Simulation summary

## rhombohedral SnInNb$_3$Ta$_3$ (R3, rhombohedral)
DFT-PBE results
K$_0$: 164 GPa

## orthorhombic IrCoB$_2$ (Pmc2$_1$, orthorhombic)
DFT-r2SCAN results
K$_0$: 323 GPa

## monoclinic AlNi$_3$LiO$_5$ (Cm, monoclinic)
DFT-r2SCAN results
K$_0$: 191 GPa

## trigonal BiLaSrCl$_2$ (P3m1, trigonal)
DFT-r2SCAN results
K$_0$: 41 GPa

## orthorhombic europium thioaluminate (EuAl$_2$S$_4$) (Cccm, orthorhombic)
DFT-r2SCAN results
K$_0$: 41 GPa

## rhombohedral PtPbF$_6$ (R$\bar{3}$, rhombohedral)
r²SCAN+rVV10 results
K$_0$: 65 GPa

## orthorhombic LiGe$_2$N$_3$ (Cmc2$_1$, orthorhombic)
DFT-r2SCAN results
K$_0$: 136 GPa

## trigonal potassium aluminum molybdate (KAlMo$_2$O$_8$) (P$\bar{3}$m1, trigonal)
DFT-r2SCAN results
K$_0$: 44 GPa

## orthorhombic Ni$_2$NbZr (Pmma, orthorhombic)
DFT-r2SCAN results
K$_0$: 172 GPa

## Co2ErB2 (P-1, #2)
DFT-PBE results
K$_0$: 171 GPa

## BaAu2O4 (I41/a)
r²SCAN+rVV10 results
K$_0$: 109 GPa

## monoclinic TiHoO$_3$Cl (C2/m, monoclinic)
r²SCAN+rVV10 results
K$_0$: 110 GPa

## orthorhombic Ta$_3$B$_8$ (Fmmm, orthorhombic)
DFT-r2SCAN results
K$_0$: 278 GPa

## tetragonal PbPd$_2$Li$_4$Si (P$\bar{4}$m2, tetragonal)
DFT-r2SCAN results
K$_0$: 72 GPa

## hexagonal AlTa$_4$C$_3$ (P6$_3$/mmc, hexagonal)
DFT-r2SCAN results
K$_0$: 249 GPa
measured: bulk modulus 261 GPa (powder, anvil cell compression)

## GdWRu2 (Fm-3m)
DFT-r2SCAN results
K$_0$: 195 GPa